First-principles data

Task: estimate the PBE0-D3(BJ) result for the gas-phase reaction SiMe3(OEt) → SiMe3 + OEt.
Answer: Si-O bond length to the leaving ligand in the reactant 1.655 Å, total WMBO to the leaving ligand 0.77, relaxed force constant of the cleaved bond, before cleavage 434 N/m, Σq_Bader over the atoms of the leaving ligand, reactant state -0.83 e and non-ZPE-corrected dissociation energy to fragments in their unrelaxed geometries 486 kJ mol⁻¹

Q: What does CCSD(T)//PBE0-D3(BJ) give for the gas-phase reaction ZnCl(NHiPr) → ZnHCl + HN=CMe2 (remark: not checked against measurements)?
A: The enthalpy of activation at 298 K (one step) is 159.1 kJ mol⁻¹.

Q: What does r2SCAN with HSE06 band edges + a polaron self-interaction correction give for the B_Ge defect in rutile GeO2 (space group P42/mnm) (remark: the host's gap may be too narrow; the carriers probably lie mostly on the host's atoms; this method missed its lab check)?
A: The (0/-) charge transition level above the VBM is 1.40 eV and the (0/-) charge transition level below the CBM is 2.36 eV.

Task: estimate the PBEsol on r2SCAN+rVV10 geometries result for (Mg, Ta) co-doped rutile TiO2 with 1 Mg and 2 Ta on Ti sites in 8 formula units (lowest arrangement found, stress-free, space group Imm2, the ideal rutile cell's axes a ≤ b) (remark: this method missed its lab check).
Answer: ion-clamped dielectric constant in the a direction 6.35, ε∞ along b 6.35 and cc component of the high-frequency dielectric tensor ε∞ 7.17

Task: estimate the HSE06 result for the H_i-C_i associate in 4H-SiC (4H polytype, charge 0, spin 1/2, about Cs symmetry, nucleus: Si with 4 C at 1.77 to 1.89 Å, 1.77 Å from the atom with the most spin).
Answer: atomic spin population (Voronoi partitioning) 0.009 electrons, spin-up minus spin-down s occupation in the atom's PAW sphere -0.004 electrons, Np↑ − Np↓ in the atom's PAW sphere -0.010 electrons and atomic d spin population ρd (PAW sphere) 0.012 electrons

Task: estimate the PBEsol + non-self-consistent spin-orbit coupling on rescaled r2SCAN geometries result for a freestanding 0.51 nm (10-10) film of WC (space group P-6m2) (4 atomic layers, unlike faces with the top one C-terminated, 300 K, current along [1-210]) (remark: not checked against measurements; functionals differ widely on its moments; run without spin, though it may be magnetic).
Answer: ballistic conductance per unit width for a Fermi level shift of -0.2 eV 10.9 G₀/nm, ballistic conductance per unit width for a Fermi level shift of -0.1 eV 10.4 G₀/nm, ballistic conductance per unit width for a Fermi level shift of +0.1 eV 8.68 G₀/nm and ballistic conductance per unit width for a Fermi level shift of +0.2 eV 7.92 G₀/nm

Q: What does HSE06 give for interstitial hydrogen in amorphous indium gallium oxide (In:Ga = 3:1) (180-atom sample no. 8) (remark: a learned potential made the glass; the activation energy is too high, to judge by measurements)?
A: The long-range migration barrier from the lowest-energy site, charge state +1 is 1.48 eV.

Q: What does PBE0-D3(BJ)//ωB97X-D3(BJ) give for the reaction TiF2(NH3)(g) → TiF(NH3)(g) + F(g) (remark: not checked against measurements; a ground state's spin is unsure)?
A: The bond dissociation energy D_0 is 6.51 eV.

Q: What does transition-state theory on optB88-vdW//r2SCAN+rVV10 give for the reaction GeCl4 → GeCl3* + Cl* on Si(100)-(2×1), with one H on each dimer atom (1.18 nm² cell, gas at 10 Pa) (remark: r2SCAN+rVV10 missed its lab check on sticking probabilities; with estimated vibrations)?
A: The log10(net TOF / s⁻¹) at 150 °C, without competing reactions is -19.8, the log10(net TOF / s⁻¹) at 250 °C, without competing reactions is -15.9, the log10(net TOF / s⁻¹) at 350 °C, without competing reactions is -13.2 and the log10(net TOF / s⁻¹) at 450 °C, without competing reactions is -11.3.

Task: estimate the r2SCAN+rVV10 result for one sodium atom on an unsupported 1T-phase TiS2 monolayer with one sulfur vacancy on the upper side (at the transition state for passing through).
Answer: deformation energy of the sheet 2.60 eV

Q: What does B2GP-PLYP-D3(BJ)//ωB97X-D3(BJ) give for gaseous nBuOH (name: 1-butanol)?
A: The vertical ionization energy is 10.59 eV.

Q: What does PBE0-D3(BJ) give for the gas-phase reaction AsH2(SiMe3) → AsH2 + SiMe3?
A: The As-Si bond length to the leaving ligand in the reactant is 2.375 Å, the total WMBO to the leaving ligand is 0.94, the relaxed force constant of the cleaved bond, before cleavage is 158 N/m, the Σq_Bader over the atoms of the leaving ligand, reactant state is 0.51 e and the non-ZPE-corrected dissociation energy to fragments in their unrelaxed geometries is 292 kJ mol⁻¹.

Q: What does rev-vdW-DF2 give for an ordered monolayer of the amine C4H11N (R-NH2 → RNH2*, R = butyl) on bare W(110) (4.04 molecules per nm², 2 per cell) (remark: this kind of calculation missed its lab check; such changes were mostly too negative)?
A: The WF shift vs. uncoated substrate is -2.71 eV.

Q: What does r2SCAN+SOC + Boltzmann transport give for Ni4YB (space group P6/mmm) (remark: the same calculation in r2SCAN missed its lab check)?
A: The electrical resistivity due to phonon scattering at 373 K, current along a is 37.7 μΩ·cm, the c-axis phonon-limited resistivity at 373 K is 13.0 μΩ·cm and the direction-averaged phonon-limited resistivity at 373 K is 23.1 μΩ·cm.

Q: What does ωB97X-D3(BJ) give for gaseous AlCpMe2 (name: (cyclopentadienyl)dimethylaluminium)?
A: The shortest distance from the central aluminum atom to a ligand carbon atom is 1.963 Å, the longest Al–C distance from the central atom to a ligand is 2.338 Å, the carbon–aluminum–carbon angle is 111 °, the ∠(C–Al–Cp)_min is 123 ° and the widest angle at aluminum between carbon and a cyclopentadienyl ring centroid is 126 °.

Task: estimate the PBEsol result for the band of the torsion of OH bonded to Hf (the lower in wavenumber of 2 such; one mode per cell) on amorphous HfO2 with 6.7 OH per nm² (1.2 nm² cell) (remark: not checked against measurements; one small patch, and a learned potential made the glass; less sure, as it couples to atoms that were held; rough, from few k-points).
Answer: IR intensity per cell summed over both in-plane directions 85 km/mol

Task: estimate the scalar-relativistic r2SCAN result for an isolated pair of neutral Na and Ir atoms (lowest electronic state found, spin-unrestricted).
Answer: ⟨S²⟩(R = 0.25 Å) 0.00, ⟨S²⟩(R = 0.3 Å) 0.00, ⟨S²⟩(R = 0.35 Å) 0.00, ⟨S²⟩(R = 0.4 Å) 0.00, ⟨S²⟩(R = 0.45 Å) 0.00 and ⟨S²⟩(R = 0.5 Å) 0.00

Experiment gives TiRe (Pm-3m) a = 3.118 Å (diffraction).
Q: What does PBEsol give for TiRe (space group Pm-3m)?
A: The unit-cell edge length a is 3.084 Å.

Task: estimate the RPBE result for a Hf adatom on Ru(0001) (remark: the same calculation in r2SCAN+rVV10 missed its lab check on metal adatoms).
Answer: atomic adsorption energy with respect to the isolated atom (negative means binding) -6.571 eV

Task: estimate the HSE06 ΔSCF result for a Si atom (bonded to 3 O at 1.60 to 1.61 Å and 1 Cl at 2.02 Å; bonded to the added Cl; 3.8 Å into the amorphous SiO2 from the interface) at an O dangling bond (backed by one Si) with Cl in place of the O (charge 0; 4.0 Å into the amorphous SiO2 from the interface) in a stack of (001)Si/SiO2 structure (remark: atoms' shifts narrowly missed their lab check; one small model of the interface; the frozen core made Si's shifts 12% too large in test molecules; includes this model's interface dipole).
Answer: binding-energy shift of the Si 2p photoemission line from its mean position in the defect-free Si interior 4.04 eV

Q: What does transition-state theory on optB88-vdW//r2SCAN+rVV10 give for the reaction Hf(NMe2)4 → C8H23HfN4* + H* (by C-H scission, with the H going to the surface's O; Hf(NMe2)4 = tetrakis(dimethylamido)hafnium) on molybdenum (110) surface with an ordered (2×1) oxygen adlayer in three-fold hollows at half-monolayer coverage (1.12 nm² cell, gas at 10 Pa) (remark: r2SCAN+rVV10 missed its lab check on sticking probabilities; crowded by its periodic images; other bonds change too; the adsorbed molecule has a nearly broken bond; the product can fall back, so it assumes a further step that takes 1 s; with estimated vibrations)?
A: The log10(net TOF / s⁻¹) at 150 °C, without competing reactions is -11.3, the log10(net TOF / s⁻¹) at 250 °C, without competing reactions is -9.2, the log10(net TOF / s⁻¹) at 350 °C, without competing reactions is -7.8 and the log10(net TOF / s⁻¹) at 450 °C, without competing reactions is -7.0.

Task: estimate the optB88-vdW//rev-vdW-DF2 result for NH/RuSi(110), CsCl-type, Ru/Si-terminated surface (0.97 nm² cell) (remark: not checked against measurements; the surface itself rearranges).
Answer: adlayer formation energy per adsorbate at 10.3/nm², with gaseous NH3 and H2 as reference states -0.16 eV, adlayer formation energy per adsorbate at 12.3/nm², with gaseous NH3 and H2 as reference states -0.08 eV, adlayer formation energy per adsorbate at 14.4/nm², with gaseous NH3 and H2 as reference states 0.10 eV and adlayer formation energy per adsorbate at 16.5/nm², with gaseous NH3 and H2 as reference states 0.25 eV

Q: What does scalar-relativistic r2SCAN give for an isolated pair of neutral S and Pt atoms (lowest electronic state found)?
A: The energy of the next electron configuration found above the lowest at 0.9 Å separation is 0.97 eV and the energy of the next electron configuration found above the lowest at 1 Å separation is 0.20 eV.

Q: What does rev-vdW-DF2//r2SCAN+rVV10 give for CH2F2 adsorbed at the fluorinated (0001) face of α-Al2O3, 15.3 bridging F per square nanometre (coverage 0.73 per nm², intact) (remark: not checked against measurements)?
A: The Ead (negative values indicate attraction to the surface) is -0.15 eV.

Task: estimate the binary-encounter-Bethe (BEB) theory on Hartree-Fock orbitals with an ωB97M-V threshold result for gaseous Hf(OMe)4(NCMe) (name: (acetonitrile)tetramethoxohafnium) (remark: not checked against measurements; Hartree-Fock's electronic state may differ from DFT's).
Answer: electron-impact ionization rate constant (Maxwellian EEDF, Te = 2 eV) 5.8e-16 m³/s, electron-impact ionization rate constant (Maxwellian EEDF, Te = 3 eV) 4.7e-15 m³/s, electron-impact ionization rate constant (Maxwellian EEDF, Te = 5 eV) 3.1e-14 m³/s and electron-impact ionization rate constant (Maxwellian EEDF, Te = 10 eV) 1.7e-13 m³/s

Q: What does HSE06 give for P on O's site in alpha-quartz SiO2 (space group P3221) (charge +1, spin 1, about C1 symmetry, nucleus: O with 2 Si at 1.60 to 1.63 Å, 3.02 Å from the atom with the most spin) (remark: the ground state is unsure)?
A: The ¹⁷O A-tensor eigenvalue of smallest magnitude is -7.79 MHz, the intermediate-magnitude principal value of the ¹⁷O hyperfine tensor is -8.33 MHz, the oxygen-17 hyperfine interaction tensor eigenvalue farthest from zero is -16.6 MHz and the core spin-polarisation contribution to A_iso(¹⁷O) is 2.19 MHz.

Q: What does r2SCAN+rVV10//rev-vdW-DF2 give for the bond scission of adsorbed AlHI2 that gives AlI2* and H* on copper (111) (remark: the same calculation in rev-vdW-DF2 missed its lab check)?
A: The forward activation barrier from the adsorbed reactant is 0.31 eV and the transition-state energy relative to the gas-phase reactant is -2.44 eV.

Task: estimate the r2SCAN ΔSCF on r2SCAN+rVV10 geometries result for a surface Al atom (bonded to 6 Ru and 4 Al, and to C of the adsorbate; level with the adsorbate-free surface's top heavy atom) beside reacted GaMe3 (split into CH3Ga (on Ru), CH3 (on Ru) and CH3 (on Al and Ru)) on clean RuAl(110) (coverage 1.00 per nm²) (remark: its lab check passed, but had no case like this; other products may be lower).
Answer: XPS chemical shift of Al 2p3/2 from the substrate component 0.57 eV, initial-state contribution to the Al 2p3/2 core-level shift relative to the substrate peak 0.67 eV and final-state contribution to the Al 2p3/2 core-level shift relative to the substrate peak -0.10 eV

Task: estimate the HSE06 on r2SCAN geometries result for an O atom (bonded to 3 In and 1 Zn; 3.29 Å from the defect) at interstitial H (charge +1; as a hydroxyl; nearest metals Zn at 2.6 Å, Ga at 2.6 Å, Zn at 2.7 Å, In at 2.8 Å and In at 3.2 Å) in InGaZnO4 (amorphous, quench rate = 3 K/ps) (remark: such values missed their lab check; a learned potential made the glass; includes a lasting rearrangement of the glass).
Answer: ¹⁷O NMR quadrupolar coupling parameter C_Q 2.24 MHz

Task: estimate the HSE06 result for an O vacancy near the interface of amorphous SiO2 on amorphous InGaZnO4 (3.1 Å into the amorphous InGaZnO4 from interface 2, at a site bonded to 1 Ga + 1 In + 1 Zn, Fermi level at the VBM of amorphous InGaZnO4, against O2 molecules) (remark: one site in one model; not checked against measurements).
Answer: ΔHf (q = +1) 1.18 eV and ΔHf (q = 0) 3.44 eV

Q: What does DD-PBE0 give for interstitial O in a non-crystalline In-Ga-Zn mixed oxide (In:Ga:Zn = 1:4:1 by moles of metal) (at a site where it rests at charge 0 as a peroxide ion, with O bonded to Ga at 2.03 Å, Ga at 2.10 Å, and O bonded to Zn at 2.03 Å, In at 2.17 Å, In at 2.25 Å) (remark: a learned potential made the glass; not checked against measurements, and a related check on crystals missed; one site in one model)?
A: The (0/2-) charge transition level below the CBM is 1.97 eV and the (0/2-) charge transition level above the VBM is 2.18 eV.

Task: estimate the ωB97X-D3(BJ) result for gaseous Si(allyl)Cl3⁺ (doublet, cation of: (allyl)trichlorosilane).
Answer: min. Hirshfeld spin on one Cl atom 0.02 and highest Hirshfeld atomic spin density on any Cl atom 0.03